1. RbTaS3 (No. 186): DFT (r2SCAN) average volume per atom 26.9 Å^3/atom
2. β-KBiSe2: DFT (r2SCAN) average volume per atom 30.6 Å^3/atom [lab value: volume = 30.22 Å³/atom (298 K, diffraction)]
3. KBaNbSe4 (No. 11), non-spin-polarized: DFT (PBE) average volume per atom 35.9 Å^3/atom
4. TaCuGa (Cmcm): DFT (r2SCAN) average volume per atom 14.2 Å^3/atom
5. Ti2CdN (No. 194): DFT (r2SCAN) average volume per atom 14.3 Å^3/atom
6. SrBe2P2 (No. 139): LAK average volume per atom 17.1 Å^3/atom
7. Sm(OH)F2·H2O (No. 38): vdW-DF-cx average volume per atom 9.9 Å^3/atom
8. lithium oxalate (No. 14): DFT (r2SCAN) average volume per atom 9.6 Å^3/atom
9. Sr3Ru2O7F2 (No. 13): DFT (r2SCAN) average volume per atom 12.8 Å^3/atom
10. Ba5In4Te4S7 (No. 44): r2SCAN+rVV10 average volume per atom 31.6 Å^3/atom [lab value: volume = 31.43 Å³/atom (293 K, diffraction)]
11. Li2CuW2O8 (No. 2): DFT (r2SCAN) average volume per atom 10.7 Å^3/atom [lab value: volume = 10.64 Å³/atom (diffraction)]
12. BaBeSi2O6 (P21): DFT (r2SCAN) average volume per atom 12.2 Å^3/atom
13. La2NiAu (No. 51): DFT (r2SCAN) average volume per atom 25.3 Å^3/atom
14. La4ReI5 (No. 12): DFT (r2SCAN) average volume per atom 40.5 Å^3/atom
15. Ca3Cu4Si (No. 63): DFT (r2SCAN) average volume per atom 19.6 Å^3/atom
16. CdZnCr4Se8 (No. 216): DFT (r2SCAN) average volume per atom 21.7 Å^3/atom
17. KNaMoO4 (No. 1): DFT (r2SCAN) average volume per atom 16.3 Å^3/atom
18. CdCoO3 (No. 2): r2SCAN+U average volume per atom 10.9 Å^3/atom
19. LaRu2As2 (No. 139): DFT (PBE) average volume per atom 19.2 Å^3/atom
20. ThNi2 (No. 141): DFT (r2SCAN) average volume per atom 18.1 Å^3/atom [lab value: ThNi2 (P6/mmm): volume = 17.50 Å³/atom (diffraction)]
21. K2Ag2SiTe4 (No. 72): r2SCAN+rVV10 average volume per atom 31.4 Å^3/atom
22. CaB2O2F4 (No. 43): DFT (PBE) average volume per atom 11.2 Å^3/atom
23. CsAgCl3 (I4/mmm): r2SCAN+rVV10 average volume per atom 26.9 Å^3/atom [lab value: volume = 28.23 Å³/atom (diffraction)]
24. Cu4Ni5O9 (No. 12): DFT (r2SCAN) average volume per atom 9.4 Å^3/atom
25. Li3La3Tl2In (No. 189): DFT (r2SCAN) average volume per atom 27.6 Å^3/atom
26. europium oxysulfate (No. 121): DFT (r2SCAN) average volume per atom 13.4 Å^3/atom [lab value: Eu2O2(SO4) (C2/c): volume = 12.36 Å³/atom (diffraction)]
27. spinel cobalt ferrite (No. 227): hybrid DFT (HSE06) average volume per atom 10.7 Å^3/atom
28. Tl2CuPS4 (No. 5): DFT (r2SCAN) average volume per atom 24.8 Å^3/atom
29. Rb4BaS3 (No. 44): DFT (r2SCAN) average volume per atom 42.2 Å^3/atom
30. Sr2Nb5O9 (P4/mmm): DFT (PBE) average volume per atom 13.2 Å^3/atom [lab value: volume = 12.91 Å³/atom (293 K, diffraction)]
31. OsOF3 (No. 39): DFT (r2SCAN) average volume per atom 12.9 Å^3/atom
32. RbSrBr3 (No. 63): optB86b-vdW average volume per atom 36.2 Å^3/atom